| Crystal | Symmetry | Case | measured | Functional | Remark | Result |
|---|---|---|---|---|---|---|
| Sr4Pd4SbAs3 | Imm2 | - | - | PET-OMAD-S (machine-learned potential) | - | modulus of rigidity (Hill average) 24.14 GPa; Hill-averaged Young's modulus 64.42 GPa; largest normal-mode wavenumber at the simulation cell's Brillouin-zone center 258.5 cm-1; enthalpy of mixing ΔH_mix from the P63/mmc end members SrPdSb and SrPdAs 6.537 meV atom⁻¹; VRH Poisson's ratio 0.334; polycrystalline P-wave velocity 3.874 km/s |
| C2V3Mo | P-3m1, no. 164 | - | - | OFR2 | - | DOS near EF (about ±0.4 eV) 0.540 states/eV per atom; enthalpy of mixing ΔH_mix from the P-3m1 end members CV2 and CMo2 -16.00 meV atom⁻¹ |
| Al6NP4As | P3m1, no. 156 | - | - | OFR2 | - | mh* (harmonic average over directions) 0.366 m_0 |
| K2AgLiTeSe | I212121, no. 24 | - | - | r²SCAN | without LO-TO splitting | highest Γ-point phonon frequency 299 cm-1 |
| CaPtPb2O6 | Cmmm | - | - | r²SCAN | - | softest optical mode frequency at q = 0 (negative if unstable) 72.01 cm-1 |
| Sc3VO4Br4 | Fmm2 | - | - | r²SCAN+D3(BJ)-ATM | - | net spin moment 0.17 μB/atom |
| NbAl5 | Amm2 | - | - | r²SCAN | - | crystal density 3.904 g/cc; average nearest-neighbor distance ⟨dNN⟩ 2.802 angstrom; cell parameter a 4.689 angstrom; b lattice parameter 2.834 angstrom; unit-cell parameter c 14.59 angstrom; mean distance d_avg of the 12 nearest atoms from the Nb site 2.837 angstrom |
| LuAgSSe | R-3m, no. 166 | - | - | r²SCAN+SOC | - | enthalpy of formation -1.38 eV per atom |
| 2H-CuAlO2 | P63/mmc | +1% biaxial strain in the (11-20) plane | unstrained CuAlO2 (P63/mmc): a = 2.863, c = 11.314 Å; unstrained CuAlO2 (rhombohedral, R-3m): density 5.104 g/cm³ (X-ray) | r²SCAN | - | cell parameter a 2.861 angstrom; unit-cell parameter c 11.43 angstrom; crystal density 5.062 g/cc; average nearest-neighbor distance ⟨dNN⟩ 1.890 angstrom; shortest Cu–neighbor distance in the first coordination shell 1.885 angstrom; longest Cu bond length in the first coordination shell 1.885 angstrom |
| BeO2 | Pa-3 | +2% biaxial strain in the (001) plane, other dimensions held | - | r²SCAN | - | strain-induced change in total energy 7.594 meV atom⁻¹; direction-averaged in-plane stress σip (positive for tension) 8.805 GPa |
| Mo-W-Al compound Mo2WAl | P4/mmm, no. 123 | - | - | PBEsol | - | DOS near EF (about ±0.2 eV) 0.973 states/eV per atom; mean Fermi velocity ⟨vF⟩ 3.161 10⁵ m/s; modulus of rigidity (Hill average) 82.41 GPa; Hill-averaged Young's modulus 221.4 GPa; stiffness matrix element C11 312.5 GPa; stiffness matrix element C12 186.7 GPa |
| indium gallium arsenide (In3GaAs4) | R3m, no. 160 | - | In3GaAs4 (alloy, F-43m): band gap 0.57 eV (13 K, photoluminescence) | HISS | - | calculated E_gap 0.59 eV |
| ZrSH2 | R3m, no. 160 | - | - | HSEsol | - | calculated lowest direct band-gap energy E_dir 0.823 eV |
| Hf-Ti-Ru compound HfTiRu2 | Fm-3m, no. 225 | - | - | mBEEF | - | volume 15.4 A^3/atom |
| strontium gallium aluminum telluride (SrGaAlTe4) | P4/nbm, no. 125 | - | - | r²SCAN | - | calculated E_gap 1.27 eV |
| HfSnSe3S | Cm | - | - | rVV10 | - | volume 26.0 A^3/atom |